First-principles data

Cu5In3 (P-6m2)
functional: SevenNet-0 (machine-learned potential)
c44: 10.72 GPa
Poisson's ratio (Voigt–Reuss–Hill average): 0.428
longitudinal acoustic velocity (polycrystalline average): 3.735 km/s
transverse sound velocity v_t of the polycrystalline aggregate: 1.326 km/s
Debye characteristic temperature from elastic data: 176.7 K

Ga₃GdO₆ (#146)
functional: GGA-PBE
net magnetization: 0.70 μB per atom

CGeSn₂ (#115)
functional: rev-vdW-DF2
lowest optical phonon frequency at Γ (imaginary shown as negative): 64.68 cm-1

ordered Ga₀.₅Al₀.₅P (#156)
functional: GGA-PBE
m_h* (harmonic average over directions): 0.312 m₀

α-cristobalite SiO2 (P41212), -1.5% uniaxial strain along [001]
functional: GGA-PBE
average Poisson strain: -0.118 %

ZrBeSi (P63/mmc), +0.75% biaxial strain in the (10-10) plane
functional: GGA-PBEsol
remark: without LO-TO splitting
maximum zone-center phonon frequency (no LO-TO splitting): 675 cm-1

B2 AlRu (#221)
functional: GGA-PBE
average volume per atom: 13.6 Å³/atom
measured: volume 13.39 Å³/atom (diffraction)

Pd2GeIn (C222), at 7.5 GPa
functional: r2SCAN meta-GGA
density of states within about 0.2 eV of the Fermi energy: 0.441 states/eV per atom
average Fermi velocity: 6.321 10⁵ m/s

LaO₃Y (#156), ε = +1.5% along [0001], all other strain components zero
functional: HSE06 hybrid DFT
theoretical minimum direct band gap: 5.973 eV

NaO₃P (#167), ε_biax = -3% in the (0001) plane
functional: GGA-PBE
average volume per atom: 14.1 Å³/atom
measured: unstrained NaO3P (P21/c): volume 13.12 Å³/atom (diffraction)

Sr2SnTiO6 (P4/mmm)
functional: GGA-PBE
remark: doubtful
m_h* (harmonic average over directions): 1.131 m₀

Co₂IrTa (#123)
functional: PBEsol+SOC
theoretical band gap: 0.00 eV

GeNi₂ (#194)
functional: GGA-PBE
density of states within about 0.2 eV of the Fermi energy: 0.604 states/eV per atom

hcp Au
functional: RPBE
density of states within about 0.2 eV of the Fermi energy: 0.304 states/eV per atom
average Fermi velocity: 13.07 10⁵ m/s

14H-CSi, ε_biax = +1.5% in the (101̄0) plane
functional: r2SCAN meta-GGA
average volume per atom: 10.6 Å³/atom
measured: unstrained CSi (P3m1): volume 10.35 Å³/atom (diffraction)

PbSnO2Te (I4mm)
functional: MACE-MPA-0 (machine-learned potential)
formation enthalpy: -0.96 eV/atom